We ran PBE+U on LiCr$_2$O$_4$ (C2/m, #12) and found that its computed E$_{gap}$ is 0.00 eV.
When LiBO$_2$ (Pna2$_1$, #33) is calculated with DD-r2SCANH, the computed E$_{gap}$ is 12.29 eV. Experiment gives LiBO2 (P21/c) an optical gap of 7.56 eV (vacuum-UV transmission cutoff).
We ran r2SCAN on Li$_4$Sc$_2$MgB$_2$ (P$\bar{6}$m2, #187) and found that its computed E$_{gap}$ is 0.00 eV.
We ran HSEsol on LaGaN$_2$ (I$\bar{4}$2d, #122) and found that its computed E$_{gap}$ is 2.92 eV.
We ran HSEsol on RaMgI$_4$ (I4$_1$/a, #88) and found that its computed E$_{gap}$ is 4.31 eV.
We ran HSE06 on NaYS$_2$ (R$\bar{3}$m, #166) and found that its computed E$_{gap}$ is 3.27 eV. In experiments on NaYS2 (R-3m), the band gap is 4.01 eV (doped, band edge in photoluminescence excitation).
We ran r2SCAN+rVV10 on Pb$_2$ZnWO$_6$ (I4mm, #107) and found that its computed E$_{gap}$ is 2.70 eV.
When K$_3$SI (Pm$\bar{3}$m, #221) is calculated with HSE06, the computed E$_{gap}$ is 2.68 eV.
We ran an optimally tuned hybrid with spin-orbit coupling on Sc2Sb3Te3Br9 (P31m) and found that its computed E$_{gap}$ is 2.04 eV.
When Na$_3$MgSbO$_5$ (C2/m, #12) is calculated with HSE06, the computed E$_{gap}$ is 4.51 eV.
We ran PBEsol on LuAcO$_3$ (I4/mcm, #140) and found that its computed E$_{gap}$ is 2.75 eV.
We ran HSE06 on chalcopyrite AgAlS$_2$ and found that its computed E$_{gap}$ is 3.19 eV. Experiment gives it a band gap of 3.13 eV (chalcopyrite).
When chalcopyrite MgSiP2 (I-42d) is calculated with r2SCAN+rVV10, the computed E$_{gap}$ is 1.55 eV. In the lab, MgSiP2 (I-42d) shows a band gap of 2.34 eV (chalcopyrite, UV-vis-NIR transmittance).
When MgReH$_8$ (Cm, #8) is calculated with r2SCAN, the computed E$_{gap}$ is 3.35 eV.
When LaBiFe$_2$O$_6$ (R3, #146) is calculated with HSE06, the computed E$_{gap}$ is 3.21 eV. When LaBiFe2O6 (orthorhombic perovskite, Pnma) is measured, the band gap is 2.17 eV (ceramic, UV-Vis-NIR diffuse reflectance).
We ran r2SCAN on Bi$_3$O$_3$(OH)F$_2$ (P1, #1) (nonmagnetic calculation) and found that its computed E$_{gap}$ is 3.32 eV.
We ran DD-RSH-CAM with spin-orbit coupling on SrZn$_2$N$_2$ (P$\bar{3}$m1, #164) and found that its computed E$_{gap}$ is 2.02 eV. Measurements on it find a band gap of 1.6 eV (powder).
We ran HSE06 on Tl$_2$PbGeTe$_4$ (I$\bar{4}$2m, #121) and found that its computed E$_{gap}$ is 0.51 eV.
When TlCl (Fm-3m) is calculated with r2SCANh, the computed E$_{gap}$ is 3.24 eV. In the lab, TlCl (Pm-3m) shows a band gap of 3.2 eV (single crystal, luminescence excitation spectra).
When Hf$_2$PoBr$_6$ (C2/m, #12) is calculated with r2SCAN+rVV10, the computed E$_{gap}$ is 1.28 eV.
When Mg$_7$Ag$_{13}$ (Imm2, #44) is calculated with r2SCAN, the computed E$_{gap}$ is 0.00 eV.
When Be$_2$AsI (C2/m, #12) is calculated with r2SCAN+rVV10, the computed E$_{gap}$ is 2.06 eV.
We ran HSEsol on NaCl-type KBr and found that its computed E$_{gap}$ is 5.52 eV. In experiments on it, the band gap is 7.5 eV (rock-salt, approximate).
When Lu$_4$B$_2$O$_9$ (P2$_1$/m, #11) is calculated with HSE06, the computed E$_{gap}$ is 5.97 eV.
When CsLaCl$_4$ (Cmc2$_1$, #36) is calculated with r2SCAN0, the computed E$_{gap}$ is 6.97 eV.
When CsInO$_2$ (R$\bar{3}$m, #166) is calculated with r2SCAN, the computed E$_{gap}$ is 2.74 eV.
When Th$_3$PaO$_8$ (R$\bar{3}$m, #166) is calculated with HSE06, the computed E$_{gap}$ is 2.03 eV.
When CaSiN$_2$ (Pna2$_1$, #33) is calculated with HSE06, the computed E$_{gap}$ is 4.77 eV. Experimentally, CaSiN2 (Pbca) has an optical gap of 4.5 eV (at an unstated temperature, by diffuse reflectance).
When MnNi$_4$Be$_2$Bi (P4/nmm, #129) is calculated with r2SCAN+rVV10, the computed E$_{gap}$ is 0.00 eV.
When NaScSnS4 (P4122) is calculated with r2SCAN, the computed E$_{gap}$ is 1.67 eV.
We ran HSE06 on LiP (P2$_1$/c, #14) and found that its computed E$_{gap}$ is 1.49 eV.
We ran HSE06 on BaCdI$_4$ (I4$_1$/a, #88) and found that its computed E$_{gap}$ is 3.52 eV.